Simulation summary

Within DFT-PBEsol, orthorhombic MgSiN2 (temperature: 300, grain: 1000) is found to have a phonon thermal conductivity κph in the best heat-conducting direction at 300 K (Boltzmann transport, PBEsol functional) of 55.08 W m⁻¹ K⁻¹, a directionally averaged isotopically pure lattice thermal conductivity κ_lat at 300 K from the Boltzmann transport equation with the PBEsol functional of 54.80 W m⁻¹ K⁻¹, a τ_4ph⁻¹/τ_tot⁻¹ of heat-carrying modes (300 K, BTE, PBEsol) of 2.3 %, a mean free path at which the normalised cumulative κph reaches 0.5 at 300 K in PBEsol BTE calculations of 195.1 nm, an a-axis lattice thermal conductivity at 300 K (BTE, PBEsol) of 48.03 W m⁻¹ K⁻¹ and a κL along b at 300 K (BTE, PBEsol) of 55.08 W m⁻¹ K⁻¹. Experiment gives MgSiN2 (Pna21) a thermal conductivity of 23 W/(m K) (polycrystal, 300 K). Cu2CdGeSe3S (Cm) was studied in r2SCAN+rVV10 with independent particles and HSE06's gap, where absorption reaches 1 per μm, where its optical absorption edge taken at α = 1 μm⁻¹ equals 1.09 eV. AgMg2GaTe4 (I-4) was studied in DFT (r2SCAN), where its ΔEf equals -0.7 eV/atom. Within DFT (r2SCAN), Cs(H2SeO3)(HSeO3) (P1) is found to have a r2SCAN electronic dielectric constant of 2.95. Within DFT (r2SCAN), Tb3ReB7 (Cmcm) is found to have an electrical resistivity at 300 K of 145 micro-ohm cm. Within DFT (r2SCAN), the (101) surface of PrFeGe3 (I4mm) is found to have an E_surf of 1.1 J m-2. Within DFT (r2SCAN), ScZr6N8 (Fm-3m) is found to have a ΔEf of -1.9 eV/atom. Within DFT-PBEsol, the (102) face of Pd2InAl (P4/mmm) is found to have a work function Φ of 4.7 eV. Zn4TeS3 (P-43m) was studied in hybrid DFT (HSE06), where its theoretical bandgap energy equals 2.3 eV. kesterite Cu2ZnSnSe4 (I-4) was studied in r2SCAN+rVV10, where its volume equals 23 Å³ per atom. Experimentally, Cu2ZnSnSe4 (I-42m) has a volume of 22.93 Å³/atom (diffraction). The (11-23) face of Hf2CuAl3 (R-3m) was studied in r2SCAN+rVV10, where its work function Φ equals 4.2 eV. Within DFT (r2SCAN), pyrochlore Y2Ti2O7 is found to have a magnetization M of 0.0 μB per atom. Within hybrid DFT (HSE06), CaGeF6 (Fm-3m) is found to have a theoretical minimum direct energy gap of 8.79 eV and a theoretical band gap in the presence of spin-orbit coupling of 8.78 eV. ZnSnSbP (Cc) was studied in r2SCAN+rVV10, where its B0 equals 61 GPa. Ti8C4N (R-3m) was studied in r2SCAN with the coupling to phonons, where its Sommerfeld coefficient γ (r2SCAN, SOC-corrected where applicable) equals 15.53 mJ/(mol K²). Na2Ni3O5 (P-1) was studied in r2SCAN+U, where its shear modulus G equals 91 GPa and its Young's modulus (Y) equals 225 GPa. Sr2Mg2Zn15 (R-3m) was studied in DFT (r2SCAN), where its ΔEf equals -0.2 eV/atom. Within DFT (r2SCAN), Ba4BiO6 (R-3c) is found to have a ΔEf of -2.4 eV/atom. The (110) face of half-Heusler DyNiBi (nonmagnetic calculation) was studied in DFT (r2SCAN), where its E_surf equals 1.2 J m-2. Sc7P3 (P63mc) was studied in r2SCAN+rVV10, for the best-conducting or the mean polarisation (remark: above a zero of ε1 at 0.18 eV that is too damped to count), where its energy of the lowest-lying plasmon mode for the most conducting or the mean polarization equals 16.30 eV. Within r2SCAN+U, ZrTiO4 (P2/c) is found to have a magnetization M of 0.0 μB per atom. YAB (YAl3(BO3)4) (R32) (element: O, site: O1) was studied in the Bethe-Salpeter equation for an X-ray absorption spectrum (on r2SCAN's bands) (remark: at one of O's 3 sites), where its O K-edge XANES first-peak cross section (BSE) equals 0.91 Mb. Within DFT (r2SCAN), TiNb4C4 (I4/m) is found to have a volume of 12 Å³ per atom. Within DFT (r2SCAN), Ca6SnO8 (Fm-3m) is found to have a maximum directional lattice thermal conductivity at 300 K from the Boltzmann transport equation with r2SCAN of 8.66 W m⁻¹ K⁻¹. BaAl(BO3)F2 (P-62c) was studied in r2SCANh (remark: without LO-TO splitting), where its top zone-centre optical mode equals 1304 cm^-1. In2Ga3As3S3 (Pmm2) was studied in DD-RSH-CAM with spin-orbit coupling, where its theoretical difference between the lowest direct and fundamental band gaps (E_dir − Eg) in DD-RSH-CAM equals 0.00 eV. ThScSn (I4/mmm) was studied in DFT-PBEsol, where its volume equals 27 Å³ per atom. Within r2SCAN+rVV10, Ga2AlAs3 (I-4m2) is found to have an a-axis lattice thermal conductivity at 300 K (r2SCAN, phonon BTE) of 39.72 W m⁻¹ K⁻¹, a b-axis lattice thermal conductivity at 300 K from the Boltzmann transport equation with r2SCAN of 39.72 W m⁻¹ K⁻¹, a c-axis lattice thermal conductivity at 300 K from the Boltzmann transport equation with r2SCAN of 27.89 W m⁻¹ K⁻¹, a MFP below which phonons contribute 50% of κ_lat at 300 K (r²SCAN, BTE) of 347.8 nm, a lattice contribution to the thermal conductivity at 300 K (directional average, single isotope per element, r2SCAN + BTE) of 36.35 W m⁻¹ K⁻¹ and a four-phonon contribution to the total scattering rate of heat-carrying phonons at 300 K (dispersion-corrected r2SCAN) of 9.9 %. ZnAs2 (P21/c) was studied in DFT (r2SCAN), where its ρ equals 5.11 g/cm3, its decomposition energy ΔEd (compound minus competing phases) equals 53 meV atom⁻¹ and its atomization energy per atom equals 2.56 eV/atom. Measurements on it find a density of 5.08 g/cm³. Sn2Sb2Se5 (P-3m1) was studied in DFT (r2SCAN), where its magnetization M equals 0.0 μB per atom. Sr5Ti5O13 (P4/m) was studied in DFT (r2SCAN), where its shear modulus G equals 80 GPa and its Young's modulus (Y) equals 200 GPa. Ca2HfO4 (P42/ncm) was studied in hybrid DFT (HSE06), where its theoretical minimum direct energy gap equals 5.39 eV.